DFT results

Within PBEsol, ordered WVGe$_{1.5}$Si$_{2.5}$ in Pm, no. 6 is found to have a formation energy from the elements of -0.34 eV atom⁻¹.
Measurements on unstrained CaCd2P2 (CaAl2Si2 type, P-3m1) find a density of 4.87 g/cm³ (X-ray density, X-ray diffraction). Measurements on unstrained CaCd2P2 (P-3m1) find a = 4.277, c = 7.031 Å (diffraction). Within PBEsol, CaCd$_2$P$_2$ in P$\bar{3}$m1, no. 164 (-2% biaxial strain in the (0001) plane) is found to have a unit-cell parameter a of 4.167 Å, a c lattice constant of 7.031 Å, a calculated density of 5.134 g/cc, a ⟨d$_{NN}$⟩ of 2.639 Å, a shortest Ca–neighbor distance in the first coordination shell of 2.929 Å and a maximum distance from Ca to its first-shell neighbors of 2.929 Å.
Within r2SCAN+rVV10, NiAs-type molybdenum mononitride is found to have a N(E) within ~0.2 eV of E$_F$ of 0.444 states/eV per atom and a mean Fermi velocity ⟨v$_F$⟩ of 7.416 10⁵ m/s.
ordered Ta$_{0.25}$Nb$_{0.75}$S$_2$ in Cmmm, no. 65 was studied in PBEsol, where its N(E) within ~0.4 eV of E$_F$ equals 0.525 states/eV per atom.
In5AlP6 in Cm was studied in PBE0, where its calculated minimum vertical band gap equals 2.361 eV.
ScAl$_3$O$_6$ in P$\bar{3}$m1, no. 164 was studied in MACE-MPA-0 (machine-learned potential), where its Hill shear modulus equals 101.4 GPa, its Young's modulus (Voigt–Reuss–Hill average) equals 259.3 GPa, its stiffness matrix element C11 equals 323.2 GPa, its stiffness matrix element C12 equals 166.7 GPa, its stiffness matrix element C13 equals 122.1 GPa and its stiffness matrix element C33 equals 300.8 GPa.
Within PBEsol, Sc$_4$Ir$_7$Co in C2/m, no. 12 (+2.4% uniaxial strain along [001]) is found to have a mean atomic volume of 16.1 Å³ per atom.
Within PBEsol, ScZnAlO$_4$ in R3m, no. 160 (-1% biaxial strain in the (0001) plane) is found to have a unit-cell parameter a of 3.182 Å, a c lattice constant of 25.44 Å, a calculated density of 4.495 g/cc, a ⟨d$_{NN}$⟩ of 1.920 Å, a shortest Al–neighbor distance in the first coordination shell of 1.837 Å and a maximum distance from Al to its first-shell neighbors of 1.893 Å.
In experiments on unstrained Mg2As2O7 (C2/m), the volume is 11.77 Å³/atom (diffraction). Within r2SCAN, thortveitite-type magnesium pyroarsenate (+1% uniaxial strain along [100]) is found to have a mean atomic volume of 11.9 Å³ per atom.
Within HSE06, an ultrathin sheet of BeSiCSe (on the lattice of BeSiCTe) is found to have a calculated band gap of 1.60 eV.
Within PBE+D3(BJ), Bi2Si3O9 in P63/m is found to have a calculated minimum vertical band gap of 3.515 eV.
ordered Hf$_{0.75}$Ti$_{0.25}$N in Pm$\bar{3}$m, no. 221 (-1.5% biaxial strain in the (001) plane) was studied in r2SCAN, where its mean atomic volume equals 10.8 Å³ per atom.